Simulation summary

Task: estimate the r2SCAN meta-GGA result for Hg3Zn2CdS3Se3 [P31m, #157].
Answer: cell volume per atom 25.3 Å3/atom

Task: estimate the rev-vdW-DF2 result for SnReSe4 [P2/m, #10].
Answer: cell parameter a 5.576 angstrom, unit-cell edge length b 3.622 angstrom, length of lattice vector c 6.904 angstrom, calculated density 7.403 g cm⁻³, average nearest-neighbor distance 2.556 angstrom and conventional unit-cell parameter β 92.99 deg

Task: estimate the r2SCAN meta-GGA result for BaCaFeH6 [F-43m].
Answer: cell volume per atom 11.7 Å3/atom

Task: estimate the DFT (PBEsol) result for InAlN2 [R3m, #160] (at 8 GPa).
Answer: cell parameter a 3.250 angstrom, length of lattice vector c 16.19 angstrom, calculated density 5.712 g cm⁻³, average nearest-neighbor distance 1.927 angstrom and average of the 4 shortest interatomic distances from the N site 2.006 angstrom

Task: estimate the HSE06 hybrid DFT result for InGaN2 [P3m1, #156] (on the lattice of InAlN2).
Answer: calculated energy gap 1.46 eV
In experiments on In0.5Ga0.5N (alloy, wurtzite, P63mc), the band gap is 1.75 eV (film, 295 K, optical absorption).

Q: What does PBE+D3(BJ) give for W2Mo2S7Se [P3m1] (+2% biaxial strain in the (0001) plane)?
A: The total energy per atom referenced to zero strain is 11.65 meV atom⁻¹ and the average in-plane stress (σxx + σyy)/2 (tensile > 0) is 5.291 GPa.

Task: estimate the DFT (PBE) result for ZrNiSi2 [Pmn21, #31] (+1.5% biaxial strain in the (100) plane).
Answer: calculated energy gap 0.00 eV

Task: estimate the DFT (PBEsol) result for Zn2SeTe [P3m1, #156] (remark: without LO-TO splitting).
Answer: highest Γ-point phonon frequency 214 1/cm

Q: What does AM05 give for Sr2MnCoO6 [P4/mmm]?
A: The magnetic moment per atom is 0.49 μB per atom.

Task: estimate the AM05 result for hexagonal niobium disilicide (+3% uniaxial strain along [1-100], other dimensions held).
Answer: DOS within ~0.2 eV of EF 0.382 states/eV per atom

Task: estimate the DFT (PBEsol) result for CdSnGe2O7 [C2, #5] (+2% uniaxial strain along [100]).
Answer: orientationally averaged effective hole mass (harmonic average) 2.588 m_e, total energy per atom referenced to zero strain 1.859 meV atom⁻¹ and uniaxial stress σ (positive in tension) 2.421 GPa

Q: What does HSE06@PBE give for InAlPAs [Pm, #6]?
A: The calculated energy gap is 1.79 eV.